Calculated properties

Q: What does MACE-MPA-0 (machine-learned potential) give for tetragonal Pd₃Pt₂Fe₃ (No. 115) (+4.5% biaxial strain in the (001) plane, other dimensions held)?
A: The E(ε) − E(0) is 65.11 meV/atom and the average in-plane normal stress (+ tensile, − compressive) is 14.24 GPa.

Q: What does PBEsol give for monoclinic Ru₅Cu₂Ag (No. 8)?
A: The DOS within ~0.2 eV of EF is 0.936 states/eV per atom.

Task: estimate the PBEsol result for In4SiO8 (C2/m) (on the lattice of Y4SiO8).
Answer: average electron effective mass 0.22 m_0

Q: What does PBEsol give for cubic Ni₄LaMg (No. 216) (-3% biaxial strain in the (001) plane)?
A: The atomic volume is 14.1 Å³/atom.

Task: estimate the PBEsol result for cubic WCdBa₂O₆ (No. 225) (on the lattice of Ba2ZnWO6).
Answer: Poisson's ratio (Voigt–Reuss–Hill average) 0.334, polycrystalline longitudinal sound velocity 6.079 km/s, transverse sound velocity vt of the polycrystalline aggregate 3.036 km/s and Debye temperature ΘD from the average sound velocity 428.7 K

Task: estimate the PBEsol result for orthorhombic Y₄Sb₃S (No. 25) (+0.5% biaxial strain in the (100) plane).
Answer: atomic volume 27.7 Å³/atom

Q: What does HLE17 give for Sr2TiPbO6 (R3) (on the lattice of Sr2ZrPbO6)?
A: The average electron effective mass is 0.53 m_0.

Task: estimate the PBEsol result for LuCu2Al3 (P6/mmm).
Answer: second-order elastic constant C33 230.8 GPa, second-order elastic constant C44 82.35 GPa, Poisson's ratio (Voigt–Reuss–Hill average) 0.215, polycrystalline longitudinal sound velocity 5.640 km/s, transverse sound velocity vt of the polycrystalline aggregate 3.400 km/s and Debye temperature ΘD from the average sound velocity 445.9 K

Q: What does PBEsol give for Co4PtPd2Ni3 (P4mm) (at 20 GPa)?
A: The DOS within ~0.2 eV of EF is 1.234 states/eV per atom, the DOS spin polarization near EF is -67.93 % and the maximum local spin moment is 1.788 μ_B.

Q: What does PBEsol give for H4Pb2CuO4Cl2 (P4mm)?
A: The maximum local spin moment is 0.603 μ_B and the median optical transition energy is 6.600 eV.

Task: estimate the MACE-MPA-0+D3(BJ) (machine-learned potential) result for InAl2As3 (Cc).
Answer: formation energy per atom -0.33 eV atom⁻¹

Task: estimate the LDA result for Ga2AlN3 (P3m1).
Answer: calculated bandgap 2.61 eV
Experiment gives Ga2AlN3 (alloy, P63mc) a band gap of 4.09 eV (film, photoluminescence peak).